Calculations on In5GaSe4S2 (space group Cm) with PBE+D3(BJ) yield a mean atomic volume of 27.5 Å^3/atom.
With AM05, we obtain for V2Fe2BiAs (space group P-4m2) a mean atomic volume of 15.0 Å^3/atom.
As measured, NiSi2 (Fm-3m) has a volume of 13.17 Å³/atom (diffraction). With DFT-PBEsol, we obtain for CaF2-type nickel disilicide a mean atomic volume of 13.1 Å^3/atom.
With DFT-PBEsol, we obtain for CuAgBr2 (space group R3m) a mean atomic volume of 25.1 Å^3/atom.
Calculations on Zn5SSe2Te2 (space group Cm) with DFT-PBE yield a mean atomic volume of 25.1 Å^3/atom.
Calculations on Ga2NAs (space group Pmc21) with DFT-PBEsol yield a mean atomic volume of 16.3 Å^3/atom.
Calculations on HfTa2Nb2C5 (space group Cm) with PET-OMAD-S (machine-learned potential) yield a mean atomic volume of 11.2 Å^3/atom.
With DFT (r2SCAN), we obtain for CsRbH2 (space group P4/mmm) a mean atomic volume of 30.1 Å^3/atom.
Calculations on GaAlB4As6 (space group Cm) with PET-OMat-S (machine-learned potential) yield a mean atomic volume of 16.9 Å^3/atom.
With PET-OMat-S+D3(BJ) (machine-learned potential), we obtain for HfZr2SnS8 (space group Cm) a mean atomic volume of 22.1 Å^3/atom.
With DFT-PBEsol, we obtain for VW2SiGe5 (space group Cm) a mean atomic volume of 14.4 Å^3/atom.
With DFT-PBEsol, we obtain for KLaMg2O4 (space group P4/mmm) a mean atomic volume of 14.5 Å^3/atom.
With DFT-PBEsol, we obtain for MgCd4HgSe4S2 (space group Cm) a mean atomic volume of 26.8 Å^3/atom.
With MACE-MPA-0+D3(BJ) (machine-learned potential), we obtain for monoclinic AlGaO3 a mean atomic volume of 10.0 Å^3/atom.
With DFT (LDA), we obtain for zinc-blende SiGe (space group F-43m) a mean atomic volume of 21.1 Å^3/atom.
Calculations on ordered Zr0.5Ti0.5O2 (space group Pmn21) with DFT (r2SCAN) yield a mean atomic volume of 18.9 Å^3/atom.